## C12H12Cl4N2Pt [P-1]
vdW-DF3-opt2 results
calculated smallest valence-to-conduction band gap at the same k-point: 0.921 eV

## delafossite CuGaO2, +3.38% [1-100]/[0001] shear strain
evGW0@PBEsol results
calculated smallest valence-to-conduction band gap at the same k-point: 3.376 eV
experimental value: CuGaO2 (Pna21): optical gap 1.47 eV (at an unstated temperature, by diffuse reflectance, on a powder)

## Ga4TaNb3O16 [C2]
hybrid DFT (HSE06) results
calculated smallest valence-to-conduction band gap at the same k-point: 5.013 eV

## LuPO4 [I41/amd], constrained to the LuSbO4 lattice
hybrid DFT (HSE06) results
calculated smallest valence-to-conduction band gap at the same k-point: 5.904 eV
median optical transition energy E_med: 12.38 eV

## Zr2NbVO8F2 [Cm]
hybrid DFT (HSE06) results
calculated smallest valence-to-conduction band gap at the same k-point: 4.714 eV

## ZnY2GeN4 [I-42m]
hybrid DFT (HSE06) results
calculated smallest valence-to-conduction band gap at the same k-point: 2.904 eV

## Cs2SeCl2Br4 [I4/mmm]
HLE16 results
calculated smallest valence-to-conduction band gap at the same k-point: 2.569 eV

## NaLi2AcP2 [P-3m1], -1.6% strain applied along the [0001] axis
hybrid DFT (HSE06) results
calculated smallest valence-to-conduction band gap at the same k-point: 1.881 eV
median optical transition energy E_med: 4.865 eV
E_strained − E_unstrained: 1.531 meV per atom
uniaxial tensile stress (negative in compression): -1.562 GPa

## Au2I4BrCl [Pm]
PBEsol+D3 results
calculated smallest valence-to-conduction band gap at the same k-point: 0.690 eV

## MgZnBiSbN4 [Pc], under biaxial strain of +2% in the (001) plane
DSH results
calculated smallest valence-to-conduction band gap at the same k-point: 2.379 eV
median optical transition energy E_med: 5.534 eV

## Na3AuTe2 [I4132], +3.6% strain applied along the [111] axis
DD-r2SCANH results
calculated smallest valence-to-conduction band gap at the same k-point: 3.519 eV

## MgZn3Hg2Te6 [C2], under biaxial strain of +1.6% in the (001) plane
hybrid DFT (HSE06) results
calculated smallest valence-to-conduction band gap at the same k-point: 1.349 eV
E_strained − E_unstrained: 2.453 meV per atom
mean in-plane stress σ∥ (positive = tensile): 0.794 GPa

## Al2TeS4 [C2/m], on the lattice of In2TeS4
HSE06+D3 results
calculated smallest valence-to-conduction band gap at the same k-point: 2.329 eV
Voigt–Reuss–Hill shear modulus: 8.30 GPa
Young's modulus (Voigt–Reuss–Hill average): 18.54 GPa
Poisson's ratio νH in the Hill approximation: 0.116

## ScTaO4 [P21], +4.5% [100]/[010] shear strain
GW (G0W0@PBE) results
calculated smallest valence-to-conduction band gap at the same k-point: 4.652 eV

## ScGaAl2N4 [Cmmm], at 6 GPa
DFT (PBEsol) results
calculated smallest valence-to-conduction band gap at the same k-point: 2.195 eV

## LaTaO4 [Cmc21], +2.25% [001]/[100] shear strain
HLE17 results
calculated smallest valence-to-conduction band gap at the same k-point: 2.950 eV

## CdZnSSe [R3m]
PBE0 results
calculated smallest valence-to-conduction band gap at the same k-point: 2.451 eV
experimental value: Cd0.5Zn0.5S0.5Se0.5 (wurtzite, P63mc): band gap 2.43 eV (film, 300 K, optical transmission)

## K2NaAg3C6 [C2/m]
evGW@r2SCAN results
calculated smallest valence-to-conduction band gap at the same k-point: 4.605 eV

## BaPb2Te3 [P-3m1]
rMS-RPBEl results
calculated smallest valence-to-conduction band gap at the same k-point: 1.387 eV

## Si [C2/m]
DFT (PBEsol) results
calculated smallest valence-to-conduction band gap at the same k-point: 0.416 eV
experimental value: Si (Fd-3m): smallest direct gap 3.4 eV (300 K)

## Cu2CrSe4 [I-42m]
r2SCANh results
calculated smallest valence-to-conduction band gap at the same k-point: 0.997 eV

## Al7Sb5As2 [R3m], 3 GPa
hybrid DFT (HSE06) results
calculated smallest valence-to-conduction band gap at the same k-point: 1.259 eV

## Rb2Ge3Te5 [C2/m]
HISS results
calculated smallest valence-to-conduction band gap at the same k-point: 0.524 eV
hole effective mass mh* harmonically averaged over directions: 0.519 m₀

## Ca2MgSi2S7 [P-421m]
DD-PBE0 results
calculated smallest valence-to-conduction band gap at the same k-point: 4.792 eV
median optical transition energy E_med: 8.423 eV

## Li2CdTe2 [P21/m], 1.5 GPa
GW (G0W0@HSE06) results
calculated smallest valence-to-conduction band gap at the same k-point: 2.037 eV

## KLaCl4 [P4/mmm]
hybrid DFT (HSE06) results
calculated smallest valence-to-conduction band gap at the same k-point: 5.637 eV
Voigt–Reuss–Hill shear modulus: 14.02 GPa
Young's modulus (Voigt–Reuss–Hill average): 36.20 GPa
elastic stiffness constant C11: 59.80 GPa
elastic stiffness constant C12: 31.45 GPa
elastic stiffness constant C13: 12.72 GPa

## Cs6AgAuS2 [P-6m2]
hybrid DFT (HSE06) results
calculated smallest valence-to-conduction band gap at the same k-point: 2.348 eV

## Si3GeC6 [Cm], +2.4% strain applied along the [100] axis
hybrid DFT (HSE06) results
calculated smallest valence-to-conduction band gap at the same k-point: 1.675 eV
median optical transition energy E_med: 7.908 eV

## AsCl3 [R-3], at 8 GPa
HSE06+D3 results
calculated smallest valence-to-conduction band gap at the same k-point: 4.320 eV

## SrCaHf2O6 [Pmn21]
DFT (PBEsol) results
calculated smallest valence-to-conduction band gap at the same k-point: 4.393 eV

## Ba2Sr4N3H3 [C2/m], (010) biaxial strain, ε∥ = +1.5%, ε⊥ = 0
DFT (r2SCAN) results
calculated smallest valence-to-conduction band gap at the same k-point: 2.029 eV

## Cd5ZnS2Te4 [Cm]
hybrid DFT (HSE06) results
calculated smallest valence-to-conduction band gap at the same k-point: 1.383 eV